Formula  Symmetry  System  Functional  Remark  Result  lab value
monoclinic Sr₄MnFeN₄  Cm  -  r²SCAN  -  net spin moment 0.00 Bohr magnetons per atom  -
orthorhombic KClO₄  Pnma  -  diffusion Monte Carlo on cohesion (with LDA's fixed nodes)  -  DMC atomization energy per atom 2.85 eV per atom  -
rhombohedral Fe₆Pd₆Pt  R3̄  -  GGA-PBE  -  maximum local magnetic moment 2.99 Bohr magnetons; μ_0M 1.27 T; spin polarization ratio at the Fermi energy (absolute value) 65 %; energy advantage of parallel spin alignment over the best alternative arrangement 65 meV per magnetic atom  -
orthorhombic Mn₂NiCuAs₂  Pmn2₁  -  r²SCAN  -  enthalpy of formation -0.31 eV per atom  -
rhombohedral FeRhF₆  R3̄  -  GGA-PBE  -  maximum local magnetic moment 3.77 Bohr magnetons; μ_0M 0.00 T; energy advantage of parallel spin alignment over the best alternative arrangement -11 meV per magnetic atom  -
orthorhombic Li₂CrO₄  Ccce  spin-unpolarized  r2SCAN+rVV10  -  volume 10.8 A^3/atom  Li2CrO4 (R-3): volume = 12.68 Å³/atom (diffraction)
C4H4O4Br2  C2/c  -  r2SCAN+D4  -  net spin moment 0.00 Bohr magnetons per atom  -
rhombohedral BiIrS₃  R3̄  -  r2SCAN+rVV10  -  volume 21.9 A^3/atom  -
triclinic Fe₃AsO₆  P1  -  r²SCAN  the magnetic order is undecided  maximum local magnetic moment 3.57 Bohr magnetons; μ_0M 0.00 T  -
tetragonal UCr₂Si₂C  P4/mmm  -  r²SCAN  -  maximum local magnetic moment 1.82 Bohr magnetons; μ_0M 0.00 T; spin polarization ratio at the Fermi energy (absolute value) 0.0 %; energy advantage of parallel spin alignment over the best alternative arrangement -28 meV per magnetic atom  -
cubic Cu₆IrO₈Cl  Fm3̄m  -  r²SCAN  -  enthalpy of formation -0.80 eV per atom  -
V3MnB2  Amm2  -  r²SCAN  -  net spin moment 0.03 Bohr magnetons per atom  -
Tl2Ba2CaPd2O8  I4/mmm  -  r²SCAN  -  enthalpy of formation -1.61 eV per atom  -
monoclinic MgC₂O₄  P2₁/c  -  r²SCAN  -  enthalpy of formation -1.78 eV per atom  MgC2O4 (phase not stated): formation enthalpy = -1269 kJ/mol, or -1.8789 eV/atom (298 K)
monoclinic MnSbF₈  C2/m  -  r2SCAN+U+rVV10  -  net spin moment 0.00 Bohr magnetons per atom  -
lacunar spinel AlMo₄S₈  F4̄3m  -  r²SCAN  -  calculated band gap 0.33 eV  -
monoclinic Na₅Cu₂Ni₃O₁₀  C2/m  -  r2SCAN+U  -  decomposition energy (negative if stable) 23 meV/atom  -
tetragonal VCl₂F₂  I4/mmm  -  r2SCAN+rVV10  -  density 2.66 g/cm^3; decomposition energy (negative if stable) 14 meV/atom; cohesion energy 4.15 eV per atom  -
cubic CsSbF₆  Fm3̄m  -  HSE  -  volume 29.6 A^3/atom  CsSbF6 (R-3): volume = 18.62 Å³/atom (diffraction)
monoclinic Mg₅Fe₂H₁₂  Cm  -  r²SCAN  -  volume 8.2 A^3/atom  -
tetragonal Cr₅B₃  I4/mcm  -  GGA-PBE  -  net spin moment 0.00 Bohr magnetons per atom  -
monoclinic FeO(OH)  Cc  -  r2SCAN+U  -  maximum local magnetic moment 3.67 Bohr magnetons; μ_0M 0.00 T; energy advantage of parallel spin alignment over the best alternative arrangement -288 meV per magnetic atom  FeO(OH) (Pnma): ordered moment = 3.64 μB (for Fe, at 65 K, by neutron diffraction, on a powder); FeO(OH) (goethite, Pnma): saturation magnetisation = 0.0025 T (weak moment from uncompensated spins at vacancies)
cubic TlTaCl₆  F4̄3m  spin-unpolarized  r²SCAN  -  density 4.03 g/cm^3; cohesion energy 3.76 eV per atom  -
Gd2Fe2Br  P63/mmc  -  r2SCAN+rVV10  -  enthalpy of formation -0.58 eV per atom  -